Measurements on unstrained BaTiO3 (R3m) find a volume of 12.84 Å³/atom (diffraction).
Q: What does MACE-MPA-0 (machine-learned potential) give for rhombohedral BaTiO3 in #160 ((11-20)-plane biaxial strain: -1.6%)?
A: The volume is 13.2 Å³ per atom.

Q: What does DFT (PBEsol) give for Nb4Ni4SiGe3 in I4mm?
A: The electronic DOS in a window of about ±0.4 eV centered on the Fermi energy is 0.716 states/eV per atom.